Computed values

Compound	Symmetry	Case	Theory	Remark	Cell volume per atom [Å³/atom]	expt.
hcp Cu	-	-	PBEsol	-	11.4	Cu (Fm-3m): volume 11.58 Å³/atom (diffraction)
ScGaN2	R-3m, rhombohedral	-1% biaxial strain in the (0001) plane	PET-OMat-S (machine-learned potential)	-	10.5	-
WS3	Imma, orthorhombic	+2% biaxial strain in the (010) plane	PBEsol	-	19.4	-
beta-NaS	P6_3/mmc, hexagonal	-	BLYP	-	23.8	NaS (R-3m): volume 26.23 Å³/atom (diffraction)
fluorite CaF2	-	-	PBE	-	14.0	volume 13.58 Å³/atom (diffraction)
Ge4S2SeTe	Pm, monoclinic	+2% biaxial strain in the (001) plane	LDA	-	21.9	-
YScInN3	P-3m1, trigonal	+3% biaxial strain in the (0001) plane	PBE	-	13.7	-
PtNi5Al2	R-3m, rhombohedral	-	SCAN	-	11.5	-
InN	-	at 4.5 GPa	PBE+D3(BJ)	-	15.2	InN (P63mc) at ambient pressure: volume 15.39 Å³/atom (diffraction)
CaVS3	P4mm, tetragonal	spins alternating (001) planes	PBE	-	22.6	-
Li3TaO4	Pmn21	-	PBE	-	11.6	Li3TaO4 (C2/c): volume 9.43 Å³/atom (293 K, diffraction)
Sr2NBr	R-3m	-	PET-MAD-S 1.6 (machine-learned potential)	-	24.6	volume 24.37 Å³/atom (diffraction)
GdNi4Si2	P4_2/mnm, tetragonal	-	PBE+U	-	13.6	-
TaTi3Se8	P-3m1, trigonal	-	GFN1-xTB (tight binding)	doubtful: it relaxed to a cell whose proportions differ from the given one's by over 8%	19.0	-
NaCuO	P4/mmm, tetragonal	-	PBE	-	14.7	NaCuO (I4/m): volume 15.31 Å³/atom (diffraction)
SrSc2TiO6	R32	-	SevenNet-l3i5 (machine-learned potential)	-	12.9	-
NaMnO2	P2/c, monoclinic	-0.8% biaxial strain in the (010) plane	SevenNet-l3i5+D3(BJ) (machine-learned potential)	-	10.9	unstrained NaMnO2 (C2/m): volume 10.70 Å³/atom (diffraction)
In2O3	C2/m	-	PBEsol	doubtful: it relaxed to a cell whose proportions differ from the given one's by over 8%	13.4	In2O3 (R-3c): volume 12.61 Å³/atom (diffraction)
Sn2Si3C4Ge	Cm	+3% biaxial strain in the (001) plane	r2SCAN	-	15.2	-
ScBN2	C2/m, monoclinic	-	LDA	-	8.8	-
Ga2AsSb	Pmc21	+1% uniaxial strain along [100]	SevenNet-0+D3(BJ) (machine-learned potential)	-	25.7	-
Heusler TiCo2Sn	Fm-3m	-	PBEsol	-	13.5	volume 13.91 Å³/atom (diffraction)
Mn3ZnN	Pm-3m, cubic	-	r2SCAN	doubtful	12.4	volume 11.88 Å³/atom (diffraction)
AgCu7O4	R-3m, rhombohedral	-4.5% uniaxial strain along [1-100]	PBE	-	14.0	-
NbMnN	I41md	-	PBEsol	-	11.4	-
cubic K2SiF6	Fm-3m, cubic	+2% biaxial strain in the (001) plane	r2SCAN	-	14.7	unstrained K2SiF6 (Fm-3m): volume 14.95 Å³/atom (298 K, diffraction)
rock-salt ScN	Fm-3m	-	PBEsol	-	11.2	volume 11.39 Å³/atom (diffraction)
Pd5NiGe3	Amm2	+3.6% uniaxial strain along [010]	PBEsol	-	14.3	-
cubic ZrO2	-	at 6 GPa	PBE	-	10.8	ZrO2 (Fm-3m) at ambient pressure: volume 10.99 Å³/atom (diffraction)
Sc3In2N5	I4/mmm	-	PW91	-	12.2	-
Ti3WC4	Pm-3m, cubic	-	MACE-MPA-0 (machine-learned potential)	-	10.1	-
MnAu2	I4/mmm, tetragonal	-	PBE	-	16.9	-